First-principles data

spinel In$_{2}$ZnO$_{4}$ by r2SCAN → volume 12.7 Å³ per atom
hexagonal CuBaSi in P6$_{3}$/mmc, hexagonal by rev-vdW-DF2 → volume 24.9 Å³ per atom
hexagonal Ga$_{6}$La$_{2}$Sr in P6/mmm, hexagonal by r2SCAN → volume 24.4 Å³ per atom
tetragonal MoSc$_{2}$Ge$_{2}$ in P4/mbm, tetragonal, spin-paired calculation by r2SCAN → volume 17.9 Å³ per atom
perovskite ScGdO$_{3}$ by r2SCAN+rVV10 → volume 12.4 Å³ per atom [experimental value: volume 12.47 Å³/atom (diffraction)]
inverse Heusler CoFe$_{2}$Ge by r2SCAN → volume 11.5 Å³ per atom
cubic CrIn$_{3}$O$_{6}$ in Ia$\bar{3}$, cubic by r2SCAN → volume 12.3 Å³ per atom
hexagonal MoHfN$_{2}$ in P6$_{3}$/mmc, hexagonal by HSE06 → volume 10.9 Å³ per atom